formula	symmetry	case	expt.	method	remark	volume [Å³ per atom]
Lu2AsBi	P4/nmm	-	-	SOGGA11	-	31
Be1 Ge1 Hg1 Se4	I4̄, #82	-	-	DFT-r2SCAN	-	24
SmAgGe	Cmc21	-	-	DFT-PBEsol	-	22
NaCuS	P63/mmc	-	-	PET-MAD-S 1.6 (machine-learned potential)	-	18
intermetallic SrCa₅Pt₃Li₃	Cm, #8	under an applied pressure of 0.5 GPa	-	CHGNet 0.3.0 (machine-learned potential)	-	28
C3 Te2	Cmce, #64	under an applied pressure of 4 GPa	-	r2SCAN+D3(BJ)	-	17
intermetallic YCo₂Mg₃	P6/mmm, #191	-	-	DFT-HSE06	-	20
Rb2AsSnH	P21/m	-	-	DFT (LDA)	-	29
InGa2BN4	R3m	-	-	GFN1-xTB (tight binding)	-	12
C1 Ca6 Mg2 N1	P4/mmm, #123	under an applied pressure of 2 GPa	-	CHGNet 0.3.0 (machine-learned potential)	-	25
Hf2V3Cu	R-3m	-	-	DFT-PBEsol	-	16
L12-ordered Fe₃Pt	-	+1.5% [110] uniaxial strain	unstrained Fe3Pt (Pm-3m): volume = 12.97 Å³/atom (diffraction)	DFT-PBEsol	-	12
intermetallic Ag₅Au₂	I4/mmm, #139	-2% equibiaxial strain in (100)	-	DFT-PBEsol	-	16
hafnium niobium iron germanide (Hf₂NbFe₄Ge₄)	Immm, #71	without spin polarization	-	DFT-PBEsol	-	14
C₇H₅NS₅	P1̄, #2	-	-	rVV10	-	14
gold ruthenium fluoride (Au₃RuF₇)	Imm2, #44	-	-	DFT-PBEsol	-	16
intermetallic La₃Ni₂	I4/mmm, #139	-	-	DFT-HSE06	-	26
aluminum gallium sulfide (AlGaS₃)	Pmm2, #25	-	-	DFT-r2SCAN	-	22
Be4 Mg3 S3 Te4	R3m, #160	-	-	DFT-PBEsol	-	23
Fe7Al	I4/mmm	-	-	DFT-r2SCAN	doubtful	12
ruthenium aluminum silicide (Ru₃Al₂Si)	Cmmm, #65	+1.5% equibiaxial strain in (100)	-	MACE-MPA-0 (machine-learned potential)	-	14
scandium indium gallium nitride (Sc₃In₂Ga₂N₇)	R3m, #160	-	-	DFT-HSE06	-	11
Ge6SiC	P3m1	-	-	GFN1-xTB (tight binding)	-	21
scandium germanide (Sc₅Ge₃)	P6₃/mcm, #193	-	-	DFT-PBEsol	-	20